Calculations on In2B3N5 in Fmm2 with rev-vdW-DF2 yield a calculated band gap E_g of 1.87 eV.
Calculations on MnCd2O4 in Fmmm (at 7.5 GPa) with revPBE (remark: doubtful: so small a gap may close between the k-points) yield a calculated band gap E_g of 0.03 eV.
Calculations on NbPtSe4 in P2/m (at 6 GPa) with DFT-PBEsol yield a calculated band gap E_g of 0.00 eV.
Calculations on aluminium nitride (AlN) in Fm-3m (+2.4% shear strain between [001] and [110]) with GW (G0W0 from PBE) yield a calculated band gap E_g of 5.78 eV. In experiments on unstrained AlN (wurtzite, P63mc), the band gap is 6.2 eV (300 K, direct).
With optB88-vdW, we obtain for BiTaBr in R3m (at 1 GPa) a calculated band gap E_g of 0.00 eV.
Calculations on MoNb in Cmmm (+2.25% shear strain between [010] and [100]) with DFT-PBEsol yield a calculated band gap E_g of 0.00 eV.
With DFT-PBEsol, we obtain for Ti2PbGeO6 in P4mm a calculated band gap E_g of 1.28 eV.
Calculations on ordered ZnS0.5Se0.5 in Cm with HSE06@PBE yield a calculated band gap E_g of 2.78 eV.
Calculations on HfZr2Se6 in C2/m (+2.4% uniaxial strain along [100], other dimensions held) with PBE+D3(BJ) (remark: doubtful: the gap is so narrow that the bands may be crossed or inverted) yield a calculated band gap E_g of 0.13 eV.
Calculations on ordered Hf0.5Zr0.25Ti0.25O2 in Cmm2 (-2% uniaxial strain along [100]) with DFT-HSE06 yield a calculated band gap E_g of 4.18 eV.
Calculations on MoSb in P6_3/mmc (on the lattice of CrSb) with DFT-PBEsol yield a calculated band gap E_g of 0.00 eV.
Calculations on ordered Sn0.5Si0.5O2 in Cmmm (+1.6% uniaxial strain along [100]) with PBE0@PBE yield a calculated band gap E_g of 4.61 eV.
With DFT-PBEsol, we obtain for L10 NiCo (at 10 GPa) a calculated band gap E_g of 0.00 eV.
Calculations on a two-dimensional crystal of Sb3GaSe4Te2 (+6% biaxial strain in its plane) with DFT-PBE yield a calculated band gap E_g of 0.41 eV.
Calculations on ZrHf4Nb3N8 in R3m (at 10 GPa) with AM05 yield a calculated band gap E_g of 0.00 eV.
With DFT-PBE, we obtain for hafnium(IV) silicate (HfSiO4) in Cmmm a calculated band gap E_g of 1.94 eV. In experiments on HfSiO4 (amorphous), the band gap is 6.0 eV.
Calculations on NbTiSiGe in Pmmm (+3% uniaxial strain along [001]) with DFT-PBE yield a calculated band gap E_g of 0.00 eV.
With WC, we obtain for a two-dimensional crystal of CdPSe3 a calculated band gap E_g of 1.42 eV.
With DFT-PBEsol, we obtain for Hg2Zn5S6Te in R3m (-2% biaxial strain in the (0001) plane) a calculated band gap E_g of 0.00 eV.
With PBE0@PBE, we obtain for ordered W0.5Mo0.5O3 in P2_1/m a calculated band gap E_g of 3.28 eV.
Calculations on a sheet of GeSe (+6% biaxial strain in its plane) with HSE06@PBE yield a calculated band gap E_g of 2.01 eV.
With PBEsol0, we obtain for In2GaAs3 in P3m1 a calculated band gap E_g of 0.95 eV.
Calculations on VScAs2Br2 in Pm with GW (G0W0 from PBE) yield a calculated band gap E_g of 0.97 eV.
Calculations on a two-dimensional crystal of ordered GeS0.5Se0.5 (+1% uniaxial strain in its plane, at right angles to a shortest lattice vector) with HSE06@PBE yield a calculated band gap E_g of 1.44 eV.
Calculations on sphalerite-type cadmium(II) telluride (-0.75% biaxial strain in the (001) plane) with HSE06@PBE yield a calculated band gap E_g of 1.35 eV. Measurements on unstrained CdTe (zinc blende, F-43m) find a band gap of 1.5 eV.
With DFT-r2SCAN, we obtain for SnPbK2Cl6 in P4/mmm a calculated band gap E_g of 1.60 eV.
With DFT (LDA), we obtain for antifluorite magnesium methanide (-3.6% uniaxial strain along [001], other dimensions held) a calculated band gap E_g of 0.58 eV.
Calculations on ordered GaSe0.5S0.5 in P3m1 (P3m1 order with 17% unlike pairs) with HSE06@PBE yield a calculated band gap E_g of 1.78 eV.
Calculations on nickel ditelluride (NiTe2) in P-3m1 (on the lattice of PtTe2) with r2SCAN+rVV10 yield a calculated band gap E_g of 0.00 eV. Experiment gives unstrained NiTe2 (P-3m1) a band gap of 0 eV (a metal, no gap).
Calculations on Hf2N2S in P-3m1 with TPSS yield a calculated band gap E_g of 0.93 eV.
Calculations on Cu2SrB2O6 in I4/mcm (+3% biaxial strain in the (100) plane) with DFT-PBE (remark: not the ground state) yield a calculated band gap E_g of 0.00 eV.
With GW (G0W0 from PBE), we obtain for rock-salt NaBr in Fm-3m a calculated band gap E_g of 6.75 eV. In experiments on it, the band gap is 7.7 eV (single crystal).